crystal  space group  system  measured  theory  remark  result
silver zinc vanadium oxide (AgZnVO4)  I-4  -  -  HSE06  -  calculated minimum direct band gap 4.048 eV
C2H2Cl4  P21/c  -  -  evGW0@r2SCAN  -  calculated minimum direct band gap 9.048 eV
scheelite hafnium germanate  -  -  -  HSE06  -  calculated minimum direct band gap 6.405 eV
Hf3Se4Te2  C2/m  at 2 GPa  -  HSEsol  -  calculated minimum direct band gap 0.613 eV
TiRuAl2  F-43m  +0.75% biaxial strain in the (111) plane  -  LDA  -  calculated minimum direct band gap 0.426 eV
Mg4SSe3  Amm2  +3.6% biaxial strain in the (001) plane, other dimensions held  -  DD-r2SCANH  -  calculated minimum direct band gap 4.160 eV
magnesium metagermanate  P2_1/m  -  MgGeO3 (Pbca): optical gap 5.68 eV (polycrystal, 295 K, diffuse reflectance)  r2SCAN+D3(BJ)  -  calculated minimum direct band gap 3.997 eV
Lu2Si2O7  C2/m  -  optical gap 7.15 eV (10 K, exciton peak in synchrotron VUV luminescence excitation)  mBJ  -  calculated minimum direct band gap 7.325 eV
argon  Fm-3m  at 2 GPa  Ar (fcc, Fm-3m) at ambient pressure: band gap 14.19 eV  DD-RSH-CAM  -  calculated minimum direct band gap 14.54 eV
Ruddlesden-Popper Ba2ZrO4  I4/mmm  +1% uniaxial strain along [001]  -  r2SCAN  -  calculated minimum direct band gap 3.800 eV
Sc2GeTe4  Fd-3m  -  -  HSE06  -  calculated minimum direct band gap 1.038 eV; direction-averaged hole mass mh (harmonic mean) 0.307 mₑ
Bi2Sb4SeTe8  P3m1  +6.75% shear strain between [1-100] and [11-20]  -  r2SCAN+D4  -  calculated minimum direct band gap 0.194 eV
C6H9InF3NO  P2_1/c  -  -  HSE06+D3(BJ)  -  calculated minimum direct band gap 4.985 eV
lead sulfide (PbS3)  P2_1/m  at 1.5 GPa  -  LDA  doubtful: the gap is so narrow that the bands may be crossed or inverted  calculated minimum direct band gap 0.155 eV
Ca4Mg2As2BiSb  Cm  +1% uniaxial strain along [001], other dimensions held  -  HSE06  -  calculated minimum direct band gap 1.611 eV
alpha-tetrafluoromethane  C2/c  at 8 GPa  -  MN12-SX  -  calculated minimum direct band gap 13.28 eV